mTASK run on magnesium telluride (space group No. 216), +2.4% uniaxial strain along [001], other dimensions held finished: calculated smallest direct gap = 5.194 eV [observed: unstrained MgTe (F-43m): band gap = 3.6 eV]
HISS run on Nb2Te6Zr (space group No. 162), on the lattice of ZrTi2Te6 finished: density of states within about 0.2 eV of the Fermi level = 0.554 states/eV per atom
DFT-PBEsol run on AlLa2Mg (space group No. 123) finished: volume = 28.0 Å³/atom
PET-OMat-S (machine-learned potential) run on HfIn2Ga (space group I-4m2) (remark: without LO-TO splitting) finished: highest zone-center phonon = 161 cm-1
DFT-r2SCAN run on Mg3O7Zn4 (space group No. 160), +2% biaxial strain in the (0001) plane finished: static dielectric constant = 7.8
DFT-PBEsol run on AlGa2N2P (space group No. 156) finished: formation energy = -0.53 eV/atom
rVV10 run on Ag3CaGa2 (space group No. 65) finished: density of states within about 0.4 eV of the Fermi level = 0.369 states/eV per atom
DFT-PBEsol run on Al2Cd2S6Zn (space group No. 1) finished: lowest optical phonon at the zone centre (negative if imaginary) = 50.95 cm⁻¹, mean electronic relative permittivity = 5.447, long-wavelength refractive index (mean over directions) = 2.334
PET-OMat-S (machine-learned potential) run on thallium bismuth sulfide (space group No. 166) finished: formation energy = -0.42 eV/atom
DFT-r2SCAN run on Hf3Sn (space group Pm-3m), on the lattice of Ti3Sn finished: calculated band gap = 0.00 eV
AM05 run on ilmenite-type magnesium metagermanate finished: formation energy = -2.19 eV/atom [observed: MgGeO3 (phase not stated): formation enthalpy = -1208.3 kJ/mol, or -2.5046 eV/atom (298 K)]
DFT-r2SCAN run on Nb2ScZn (space group No. 123) (remark: doubtful) finished: mean Fermi velocity = 2.625 10⁵ m/s
r²SCAN+SOC run on InB5Sb6 (space group P3m1) finished: density of states within about 0.4 eV of the Fermi level = 0.207 states/eV per atom
PBEsol+DMFT run on ordered CsNa0.5Li0.5MnTe2 (space group No. 21) (remark: not the ground state) finished: largest lasting moment of a d shell in the paramagnet = 4.837 μB, largest instantaneous moment of a d shell = 4.855 μB
DFT-HSE06 run on AgBaLaS3 (space group No. 63), +3% uniaxial strain along [001] finished: calculated smallest direct gap = 2.973 eV, energy relative to the unstrained cell = 4.925 meV/atom, uniaxial stress, positive in tension = 1.936 GPa
DFT-HSE06 run on InNi2Sn5Sr2 (space group No. 38) (remark: doubtful) finished: energy of mixing from SrNiSn3 and SrNiIn3 in the I4mm structure = -13.10 meV/atom
PET-OMAD-S (machine-learned potential) run on Pb2SeTe (space group R-3m) finished: mean lattice thermal conductivity at 300 K = 1.551 W/(m K), lattice thermal conductivity across the c axis at 300 K = 1.464 W/(m K), lattice thermal conductivity along the c axis at 300 K = 1.724 W/(m K), mean lattice thermal conductivity at 300 K with a single isotope of each element = 1.554 W/(m K) [observed: PbTe0.5Se0.5 (alloy, Fm-3m): thermal conductivity = 0.88 W/(m K) (295 K, less the electrons' part)]
PBEsol+SOC run on iron tetrafluoride (space group No. 65) (remark: not the ground state) finished: largest spin moment on one atom = 3.194 μB, largest orbital moment on one atom, in size = 0.004 μB
HISS run on Si5C3Ge2 (space group I-4m2), +1.6% biaxial strain in the (001) plane finished: mean in-plane stress, positive in tension = 4.784 GPa
PET-MAD-S 1.6 (machine-learned potential) run on Cu6SiZn (space group No. 187) (remark: without LO-TO splitting) finished: highest zone-center phonon = 277 cm-1
vdW-DF2 run on L12 Pd3Sn (space group Pm-3m), +2.4% biaxial strain in the (001) plane (remark: without LO-TO splitting) finished: highest zone-center phonon = 155 cm-1
r²SCAN+rVV10 run on BrHSeTl2 (space group No. 11), +1.2% biaxial strain in the (001) plane finished: calculated band gap = 1.83 eV
DFT-PBEsol run on hafnium germanate (space group No. 47) finished: hole mass (harmonic mean over directions) = 2.046 m_e, shear modulus (Hill average) = 104.5 GPa, Young's modulus (Hill average) = 269.7 GPa, Poisson's ratio (Hill average) = 0.291, longitudinal speed of sound in a polycrystal = 6.718 km/s
r²SCAN+D3(BJ) run on Ti4S2Se5Te (space group P3m1) finished: volume = 21.8 Å³/atom